First-principles data

When InAs0.50Sb0.50 (alloy, zinc blende, F-43m) is measured, the band gap is 0.11 eV (film, 5 K, magneto-infrared transmission). With r²SCAN, we obtain for In2AsSb (Pmn2_1, orthorhombic) a calculated band gap of 0.00 eV.

With HSE06, we obtain for the scandium titanium phosphide ScTiP2 (R-3m, rhombohedral) a calculated band gap of 0.00 eV.